{"formula": "SbTaCl8", "sg": "Cmmm", "case": "at 1.5 GPa", "xc": "optB88-vdW", "volume per atom [Å³ per atom]": 25.5}
{"formula": "K2NiF4-type Sr2ZrO4", "case": "-0.8% uniaxial deformation along [001]", "xc": "rigid-ion Morse (force field)", "volume per atom [Å³ per atom]": 15.8}
{"formula": "Fe6Co2PtNi3", "sg": "Pm, monoclinic", "case": "+2.4% (001) biaxial strain", "xc": "SevenNet-0 (machine-learned potential)", "volume per atom [Å³ per atom]": 11.9}
{"formula": "Ta2Co", "sg": "I4/mcm, tetragonal", "case": "+2% (001) biaxial strain", "xc": "SevenNet-l3i5 (machine-learned potential)", "volume per atom [Å³ per atom]": 15.9, "expt.": "unstrained Ta2Co (I4/mcm): volume = 15.49 Å³/atom (diffraction)"}
{"formula": "CuSn3O4", "sg": "P4mm, tetragonal", "case": "-0.5% (001) biaxial strain", "xc": "rev-vdW-DF2", "volume per atom [Å³ per atom]": 16.7}
{"formula": "La2GeMoN4", "sg": "P-6m2", "xc": "GGA-PBE", "volume per atom [Å³ per atom]": 14.6}
{"formula": "Fe2CoNiB4", "sg": "Pm, monoclinic", "case": "+2% (010) biaxial strain", "xc": "MACE-MPA-0 (machine-learned potential)", "volume per atom [Å³ per atom]": 8.0}
{"formula": "BaSrHf2O6", "sg": "R3m", "xc": "GGA-PBE", "remark": "doubtful", "volume per atom [Å³ per atom]": 14.5}
{"formula": "MgI2", "sg": "R-3m, rhombohedral", "xc": "PBE+D3(BJ)", "volume per atom [Å³ per atom]": 33.6, "expt.": "MgI2 (P-3m1): volume = 34.18 Å³/atom (150 K, diffraction)"}
{"formula": "In4S3Te3", "sg": "C2/m", "case": "+1% biaxial strain in the (100) plane", "xc": "r2SCAN+rVV10", "volume per atom [Å³ per atom]": 28.1}
{"formula": "α-Sr3P2O8", "sg": "R-3m", "case": "+0.8% biaxial strain in the (0001) plane", "xc": "LDA", "volume per atom [Å³ per atom]": 12.3, "expt.": "unstrained Sr3P2O8 (R-3m): volume = 12.76 Å³/atom (300 K, diffraction)"}
{"formula": "ordered In0.75Ga0.25N", "sg": "P3m1, trigonal", "case": "+1.5% (0001) biaxial strain", "xc": "GFN1-xTB (tight binding)", "volume per atom [Å³ per atom]": 16.4}